Mn2HfSi2 (Pbcm, #57)
functional: DFT-PBE
magnetic moment per atom: 0.39 μB per atom

Au3In (P-3m1)
functional: DFT-PBEsol
mean density of states in a window of roughly ±0.2 eV centred on EF: 0.353 states/eV per atom

cubic potassium zinc trifluoride, +2% axial strain along [001] at fixed cross-section
functional: GW (G0W0 from PBE)
calculated bandgap: 7.13 eV

ordered InSb0.25P0.75 (P-43m, #215)
functional: PET-OMat-S (machine-learned potential)
mean atomic volume: 28.8 Å^3/atom

Li3Ge (Fm-3m, #225)
functional: revPBE+D3(BJ)
frequency of the lowest Γ-point optical mode (negative values denote imaginary frequencies): 268.3 cm-1

ZnSe (Fm-3m)
functional: PET-OMat-S (machine-learned potential)
mean atomic volume: 19.5 Å^3/atom
experiment: ZnSe (F-43m): volume = 22.55 Å³/atom (diffraction)

Ga2AlAs3 (P3m1, #156), -2.4% (10-10) biaxial strain
functional: DFT (LDA)
frequency of the lowest Γ-point optical mode (negative values denote imaginary frequencies): 51.55 cm-1

In2GaAlO6 (R3, #146), +2.4% (0001) biaxial strain
functional: DFT-PBE
out-of-plane strain normal to (0001): -1.702 %